Computed values

W4Te11SeO48 (P-1), (1-11) surface / r2SCAN / γ_surf 1.20 J/m²
orthorhombic PdNbTe5 (Cmcm), scheme: MBD-FI, parts: layers / HSE06+MBD-FI (on r²SCAN+rVV10's structures) / E_exf (HSE06+MBD-FI) 24.1 meV/Å²
Li2Al2Ta2O9 (P-3c1) / r2SCAN / net magnetization 0.00 Bohr magnetons per atom
monoclinic BiMnO5P (P2_1/c) / r²SCAN+U / volume per atom 13.5 Å3/atom [observed: volume 13.35 Å³/atom (diffraction)]
trigonal Al2PbSi2O8 (P-3) / HSE06 / theoretical smallest direct gap 5.70 eV
monoclinic AlSi23C23N (Pm) / derived from HSE06, and from the study of doping limits (r²SCAN, against HSE06's band edges) / energy span from the hole-doping limit to the electron-doping limit 1.03 eV
cubic Ni2B (Fm-3m), (110) surface plane, nonmagnetic calculation / r2SCAN / electron work function 4.99 eV
BaCHF2 (P-3), (0001) surface / r²SCAN+rVV10 / γ_surf 0.14 J/m²
monoclinic SnHfO4 (P2/m), (501) surface plane / r2SCAN / γ_surf 1.22 J/m²
monoclinic SrBa5O6 (C2/m) / r2SCAN / formation energy per atom -2.78 eV per atom
trigonal BiLaCaO2F4 (P3m1) / PBE0 / net magnetization 0.00 Bohr magnetons per atom
monoclinic K5As4 (C2/m) / r²SCAN+rVV10 / G-modulus 13 GPa / modulus of elasticity in tension 33 GPa
trigonal Tl31InP16O56 (P3) / r2SCAN / volume per atom 16.8 Å3/atom
orthorhombic ZnLaRbTe3 (Cmcm), Li replacing Zn (Li_Zn) / the study of a defect (r²SCAN, against HSE06's band edges, with one trapped carrier's self-interaction removed) / defect formation energy at mid-gap under the most favorable growth conditions -0.12 eV / peak position of the acceptor luminescence band 1.36 eV
orthorhombic Cu2CoTi (Pmmn) / r2SCAN / bulk elastic modulus 167 GPa
orthorhombic Ru2AcGe2 (Pnma) / r2SCAN / D_calc 9.23 g/cc / energy above the lowest-energy combination of other phases 236 meV atom⁻¹ / cohesive energy 5.24 eV per atom / density of states at the Fermi energy 0.44 per eV per atom
orthorhombic Ag5MnSb2 (Pmm2) / r2SCAN / G-modulus 13 GPa / modulus of elasticity in tension 37 GPa
rhombohedral CuLuO2 (R-3m) / r²SCAN's harmonic phonons, and in part a learned potential's expansion of a structure that it relaxed and DFT didn't / band-gap ZPR with r2SCAN phonons -369 meV / E_g(300 K) − E_g(static) with r2SCAN phonons -542 meV / temperature derivative of the energy gap at T ≈ 300 K, with r²SCAN phonons -0.856 meV/K
orthorhombic Hg3Pd (Cmcm) / r2SCAN / volume per atom 22.1 Å3/atom
cubic KSiTe (Fm-3), (111) surface plane / r²SCAN+rVV10 / ionization potential 3.93 eV
calcite-type ZnCO3 / HSE06 / formation energy per atom -1.51 eV per atom [observed: formation enthalpy -820 kJ/mol (powder, 298.15 K, DSC heat of decarbonation)]
orthorhombic Zr4Si3As4Te (Pmm2) / r2SCAN / G-modulus 69 GPa / modulus of elasticity in tension 171 GPa
wurtzite CuI (P63mc) / r²SCAN+rVV10 / formation energy per atom -0.17 eV per atom [observed: CuI (zincblende, F-43m): formation enthalpy -68 kJ/mol]
Tl3InZr2O10 (P21/m) / HSE06 / theoretical energy gap 1.88 eV